Calculated properties

KScTi2O6 (Imm2), on the lattice of KScHf2O6; DFT-HSE06; computed Eg (direct): 3.702 eV
Mo2PtPd3 (Pmm2); DFT-r2SCAN; volume per atom: 14.9 Å3/atom
Ag2CdSiSSe3 (Cm); TASK; computed Eg (direct): 1.841 eV
SrCaLa2Pd4As4 (C2/m); DFT-PBEsol; heat of formation: -1.13 eV atom⁻¹
HgZnSeTe (P3m1); DFT-PBEsol; heat of formation: -0.31 eV atom⁻¹
MoNb3C2N2 (P4/mmm); DFT-PBEsol; DOS near EF (about ±0.2 eV): 0.425 states/eV per atom; Hill-averaged shear modulus GH: 174.8 GPa; E_Hill: 447.0 GPa; c11: 722.2 GPa; c12: 172.2 GPa; c13: 132.8 GPa
AgZnAlS3 (Cm); DFT-r2SCAN; heat of formation: -0.93 eV atom⁻¹
Au2In5Sn3 (P1); r2SCAN+SOC (remark: doubtful: it includes the strain energy of another functional's geometry); heat of formation: -0.11 eV atom⁻¹
Al3Zn5P4 (Cm); PET-MAD-S 1.6 (machine-learned potential) (remark: doubtful: it relaxed to a cell whose proportions differ from the given one's by over 8%); speed of sound (shear waves, polycrystal): 2.317 km s⁻¹; Debye temperature ΘD from the average sound velocity: 304.8 K
AgLi2LaP2 (P-3m1), +3% uniaxial strain along [0001]; GW (G0W0@r2SCAN); computed E_gap: 0.60 eV
GaInPSb (I212121); DFT-PBEsol; volume per atom: 26.7 Å3/atom
HfTa3Nb4 (P4/mmm); WC; DOS near EF (about ±0.2 eV): 1.558 states/eV per atom
LaNi5Al2 (I4/mmm); PBEsol+DMFT; largest screened d-shell local moment in the paramagnetic phase: 0.054 μ_B; maximum short-time (τ = 0) d-shell moment: 1.005 μ_B; quasiparticle mass enhancement 1/Z: 1.273
In4Si3GeO14 (R-3m); DFT-r2SCAN; calculated density: 6.483 g/cm^3; average nearest-neighbour interatomic distance: 1.873 Å; unit-cell edge length a: 6.666 Å; cell length c: 16.78 Å; average distance d_avg from Si to the 6 nearest atoms: 1.795 Å; average distance d_avg from Ge to the 6 nearest atoms: 1.896 Å
Y4Au3Li (P4/mmm); DFT-HSE06; lowest optical-branch frequency at the BZ center (negative for an imaginary mode): 39.05 cm⁻¹
TaPt2 (Immm); MACE-MPA-0 (machine-learned potential) (remark: doubtful: it relaxed to a cell whose proportions differ from the given one's by over 8%); volume per atom: 16.3 Å3/atom; vs experiment: TaPt2 (Cmcm): volume 15.90 Å³/atom (diffraction)